First-principles data

MACE-MPA-0 (machine-learned potential) predicts that Ba1 O9 Sn3 Sr2 (space group P-3m1, #164) has a volume of 14.1 Å^3/atom.

r2SCAN gives Ru (space group Fm-3m, #225) a lattice parameter a of 3.784 Å.

PBEsol gives AlB2-type LuB2 (space group P6/mmm, #191) a near-Fermi-level density of states (DOS, window half-width ≈ 0.2 eV) of 0.288 states/eV per atom and a mean carrier speed at the Fermi energy of 6.920 10⁵ m/s.

r²SCAN+D3(BJ) predicts that a neutral Br vacancy in NaBiAsBr (space group R3m) (28-atom cell) has an average outward relaxation of the first-neighbor shell around the defect of 0.134 Å and a max. displacement of host atoms of 0.171 Å.

PBE gives the point defect Cl(S) (site 3 of 3) in ordered WS1.5Se0.5 (space group P-6m2, #187) (sublattice concentration 1/18) (remark: doubtful: it includes the strain energy of another functional's geometry) a substitutional energy of 1.65 eV.

PBEsol predicts that ordered W0.5Mo0.5Ge0.5Si1.5 (space group Pm, #6) has a ΔEf of -0.42 eV per atom.

vdW-DF-cx gives Ag2 La1 O16 W4 Y1 (space group C2, #5) a volume of 13.2 Å^3/atom.

PBE predicts that the neutral point defect Ge(Si) in Ge1 N4 Si1 Sn1 (space group P21/m, #11) (28-atom host supercell) has an average outward relaxation of the first-neighbor shell around the defect of 0.086 Å and a max. displacement of host atoms of 0.159 Å.

PBE0@PBE predicts that a (001)-oriented surface of Cl1 Na1 (14.0 Å thick film) has an IP of 8.14 eV. In experiments on Cl1 Na1 (Fm-3m), the ionisation energy is 9 eV.

rSCAN predicts that a sheet of Hf3 S1 Se5 (space group R3, #146) (2-layer) has a conduction-band effective mass of 0.39 mₑ.

LDA predicts that ordered ZnSi0.25Ge0.75N2 (space group P1, #1) has a conduction-band effective mass of 0.23 mₑ.

r2SCAN predicts that a (010)-oriented surface of monoclinic Li2ZrO3 (space group C2/c, #15) (4.5 Å thick film) has an IP of 4.93 eV.

LDA predicts that Al4As2PSb (space group Pm) has a harmonic average of the effective mass of holes over crystal directions of 0.359 mₑ and an Al4As3Sb–Al4P3Sb mixing energy (Pmm2 endmembers as reference) of 3.846 meV atom⁻¹.

PBEsol+D3 gives Al2Ga4P3As3 (space group P1) a harmonic average of the effective mass of holes over crystal directions of 0.194 mₑ.

GFN1-xTB (tight binding) gives Ge1 Hf1 N8 Si4 (space group I-4, #82) a conduction-band effective mass of 1.20 mₑ.

LDA predicts that the neutral point defect Cu(i) in Mo1 S2 Se2 Ta1 (space group P-6m2, #187) (pure-element reservoirs, 24-atom supercell) (remark: doubtful: it includes the strain energy of another functional's geometry) has a ΔEf of -0.27 eV.

LDA predicts that B1 Ga3 P4 (space group P-43m, #215) (remark: doubtful: it includes the strain energy of another functional's geometry) has a ΔEf of -0.27 eV per atom.

r2SCAN gives I1 Na1 O3 (space group P213, #198) a harmonic average of the effective mass of holes over crystal directions of 3.746 mₑ.

PET-OMat-S (machine-learned potential) gives a (001)-oriented surface of wolframite-type NiWO4 (9.8 Å thick film) a surface energy γ of 1.33 J/m^2.

LDA gives a (11-20)-oriented surface of ordered ZnS0.5Se0.5 (space group R3m, #160) (7.8 Å thick film) an IP of 5.85 eV.

PBE+D3(BJ) gives ordered BiSbS1.5Te0.75Se0.75 (space group Pm, #6) a Bi2Sb2S3Se3–Bi2Sb2S3Te3 mixing energy (Cm endmembers as reference) of 11.07 meV atom⁻¹.

PBE gives a (11-20)-oriented surface of Hf1 N2 W1 (space group P-6m2, #187) (8.8 Å thick film) (remark: doubtful: it includes the strain energy of another functional's geometry) a surface energy γ of 2.39 J/m^2.

MACE-MPA-0 (machine-learned potential) gives the point defect Pb(In) in Br1 In1 (space group Cmcm, #63) (sublattice concentration 1/12) a substitutional energy of 0.19 eV.

PBEsol predicts that BiCuSeO (space group P4/nmm) has a lattice parameter a of 3.899 Å and a c-axis lattice parameter of 8.888 Å. In the lab, it shows a = 3.921, c = 8.913 Å (ZrCuSiAs-type tetragonal, powder, XRD refinement).